crystal	symmetry	case	method	result	experiment
Cu3Au-type PdCu3	-	at 4.5 GPa	HSE06	atomic volume 12.4 Å³ per atom	PdCu3 (Pm-3m) at ambient pressure: volume 12.56 Å³/atom (diffraction)
NaBa2AgBr6	R3	-	SevenNet-0 (machine-learned potential)	atomic volume 37.0 Å³ per atom	-
AgCo2Al3	P4/mmm	-	HISS	calculated bandgap energy 0.00 eV	-
MgGe2	R-3m	-	r²SCAN	ΘD (elastic) 322.6 K	-
TiAgNiAl	F-43m	on the lattice of TiRhNiAl	r²SCAN+rVV10	density of states within about 0.2 eV of the Fermi energy 0.477 states/eV per atom; average Fermi velocity 3.547 10⁵ m/s; max. atomic spin moment ms 0.000 μ_B	-
AlSi2HS	P3m1	-	r²SCAN+rVV10	calculated density 2.004 g/cc; average nearest-neighbour interatomic distance 1.999 Å; lattice parameter a 3.739 Å; c 7.953 Å; average distance from the Al site to its 4 nearest neighbors 2.371 Å	-
Sb2S2Te	R-3m	-	rev-vdW-DF2	lowest zone-center optical phonon frequency (negative if imaginary) 51.15 cm⁻¹	-
Ti2Se	P6_3/mmc	-3.6% biaxial strain in the (0001) plane, other dimensions held	PBEsol	lowest zone-center optical phonon frequency (negative if imaginary) 99.95 cm⁻¹	-